First-principles data

With HSE06, we obtain for Ca2CuO3 (Immm) a formation enthalpy of -2.2 eV atom⁻¹.
When Na2ZnGe2Se6 (tetragonal) is measured, the band gap is 2.36 eV. Calculations on Na2ZnGe2Se6 (I4/mcm) (after r2SCAN+rVV10 structural relaxation) with GLLB-SC yield a calculated bandgap of 2.4 eV.
In experiments on GaAs (F-43m), the longitudinal speed of sound is 5.24 km/s, the transverse speed of sound is 3.35 km/s (300 K) and the Debye temperature is 345 K (zincblende, 0 K, from elastic constants). With r2SCAN+D3, we obtain for zinc-blende GaAs (F-43m) a speed of sound for longitudinal waves of 5.11 km/s, a S-wave velocity VS of 3.01 km/s and a Debye temperature θD of 350 K.
Calculations on chalcopyrite AgGaS2 (I-42d) with RPBE (remark: the highest of several in any direction) yield a longitudinal optical phonon frequency at the Γ point of 354 cm⁻¹.
Experiment gives AgBr (Fm-3m) a static permittivity of 12.4 (bromirite). With GGA-PBE, we obtain for rock-salt AgBr (Fm-3m) a static dielectric constant ε0 of 17.
With revPBE+D3, we obtain for columbite MnNb2O6 (remark: D3 may have made this false) an ε_inf of 7.00.
In experiments on LuN (Fm-3m), a = 4.76 Å (powder). Calculations on LuN (Fm-3m) with r²SCAN yield a lattice constant a of 4.737 Å.
When YbSe (Fm-3m) is measured, the volume is 22.67 Å³/atom (diffraction). With SCAN, we obtain for rock-salt YbSe (Fm-3m) an average volume per atom of 24 Å3/atom.
As measured, Na2ZnSn2S6 (Fdd2) has a volume of 25.28 Å³/atom (293 K, diffraction). With r²SCAN, we obtain for Na2ZnSn2S6 (Fdd2) an average volume per atom of 26 Å3/atom.
Measurements on Si (Fd-3m) find a bulk modulus of 99 GPa (diamond). With r2SCAN+rVV10, we obtain for diamond cubic Si (Fd-3m) a K0 of 98 GPa.
In the lab, Mg3Al2Si3O12 (Ia-3d) shows a bulk modulus of 175 GPa (garnet, adiabatic). With GGA-PBE, we obtain for Mg3Al2Si3O12 (Ia-3d) a K0 of 156 GPa.
In experiments on SbTeI (C2/m), the formation enthalpy is -55.9 kJ/mol (at 298 K, by electromotive force measurements). With GGA-PBEsol, we obtain for SbTeI (C2/m) a formation enthalpy of -0.2 eV atom⁻¹.
As measured, Cu2NiSn (alloy, Fm-3m) has a formation enthalpy of -56.39 kJ/mol (298 K, tin solution drop calorimetry). Calculations on Cu2NiSn (Fm-3m) with PET-OMat (a learned potential that was trained on PBE), at its own relaxed structure and not DFT's yield a formation enthalpy of 0.0 eV atom⁻¹.
Experimentally, ScIr (Pm-3m) has a volume of 16.48 Å³/atom (diffraction). With SCAN, we obtain for B2 ScIr an average volume per atom of 16 Å3/atom.
Calculations on Pb2V2O5(SeO3)2 (P-1) with r2SCANh yield a formation enthalpy of -1.7 eV atom⁻¹.
Experimentally, Y3Fe5O12 (Ia-3d) has a shear modulus of 78.33 GPa (garnet, cubic, 293 K, Hill average of single-crystal constants, ultrasonic pulse), a Young's modulus of 206 GPa, a Poisson's ratio of 0.294 (garnet, cubic, 293 K, Hill average of single-crystal constants, ultrasonic pulse), a C11 of 269 GPa (garnet, single crystal, 300 K) and a C12 of 107.7 GPa (garnet, single crystal, 300 K). With r2SCAN+D4, we obtain for yttrium iron garnet (Y3Fe5O12) a shear modulus (isotropic average) of 76.0 GPa, an effective isotropic Young modulus Y of 198 GPa, a Poisson's ratio of a randomly oriented polycrystal of 0.303, an elastic tensor component C11 of 271 GPa, an elastic tensor component C12 of 116 GPa and an elastic tensor component C13 of 116 GPa.
In experiments on In4Se3 (Pnnm), the longitudinal speed of sound is 3.15 km/s (polycrystal, ultrasonic measurement), the transverse speed of sound is 1.81 km/s (polycrystal, ultrasonic measurement) and the Debye temperature is 198 K (from elastic constants, ultrasonic pulse-echo). Calculations on In4Se3 (Pnnm) with revPBE yield a speed of sound for longitudinal waves of 2.32 km/s, a S-wave velocity VS of 1.41 km/s and a Debye temperature θD of 144 K.
As measured, YOs2 (P63/mmc) has a formation enthalpy of -74.4 kJ/mol, or -0.257 eV/atom (powder, direct synthesis calorimetry at 1473 K). With BEEF-vdW, with its ensemble's spread, we obtain for C14 YOs2 a formation enthalpy of -0.3 eV atom⁻¹.
As measured, TiS3 (P21/m) has a volume of 18.12 Å³/atom (293 K, diffraction). With optB86b-vdW, we obtain for TiS3 (P21/m) an average volume per atom of 18 Å3/atom.
Experiment gives TlI (Pm-3m) a zone-centre TO phonon of 52 cm⁻¹ (CsCl type). With LDA, we obtain for cubic TlI (remark: without LO-TO splitting) an ω_max(Γ) of 37 cm⁻¹.
Calculations on haydeeite (Cu3Mg(OH)6Cl2) with HSE06+D3 yield a net magnetic moment μ of 0.2 μ_B/atom.
Measurements on LiSrAlF6 (P-31c) find a = 5.084, c = 10.21 Å (LiCaAlF6 type). With B3LYP, we obtain for colquiriite-type LiSrAlF6 a lattice constant a of 5.121 Å and a cell parameter along the c axis of 10.350 Å.
In the lab, LiYF4 (I41/a) shows a C33 of 156 GPa (single crystal), a C44 of 40.9 GPa (tetragonal, single crystal, 298 K) and a C66 of 17.7 GPa (ultrasonic). With BLYP, we obtain for YLF (LiYF4) an elastic tensor component C33 of 145 GPa, an elastic tensor component C44 of 36.6 GPa and an elastic tensor component C66 of 26.0 GPa.
Calculations on EuBiW2O9 (Pnma) with BLYP yield a Eu spin magnetic moment ms of 6.00 μB.
When ZnMoO4 (P-1) is measured, the formation enthalpy is -1139.7 kJ/mol. Calculations on alpha-ZnMoO4 with GGA-PBE yield a formation enthalpy of -1.8 eV atom⁻¹.
In experiments on InP (F-43m), the highest zone-centre phonon is 304 cm⁻¹ (at room temperature, by Raman scattering, on a single crystal). With AM05, we obtain for zinc-blende InP (F-43m) (remark: without LO-TO splitting) an ω_max(Γ) of 294 cm⁻¹.
Measurements on BiMn2O5 (Pbam) find a band gap of 1.2 eV (approximate value). Calculations on BiMn2O5 (Pbam) with GGA-PBEsol yield a calculated bandgap of 0.7 eV.
As measured, FeCl2 (R-3m) has a saturation moment per atom of 1.467 μB (single crystal, in a saturating field, 4.2 K, saturation magnetisation above the metamagnetic transition). Calculations on lawrencite (FeCl2) (R-3m) with r2SCAN+U+rVV10 (remark: in its own antiferromagnetic order) yield a net magnetic moment μ of 0.0 μ_B/atom.
Experimentally, LaSi2 (I41/amd) has a band gap of 0 eV (tetragonal, a metal, no gap). Calculations on alpha-ThSi2-type LaSi2 (I41/amd) with B3LYP yield a calculated bandgap of 0.0 eV.
Measurements on SnSe2 (P-3m1) find a volume of 25.64 Å³/atom (diffraction). Calculations on CdI2-type SnSe2 with optB88-vdW yield an average volume per atom of 27 Å3/atom.
Calculations on monoclinic double perovskite Sr2InNbO6 with BLYP yield a calculated direct band gap of 3.41 eV.
With rVV10, we obtain for EuSe2 (I4/mcm) a Eu spin magnetic moment ms of 6.65 μB.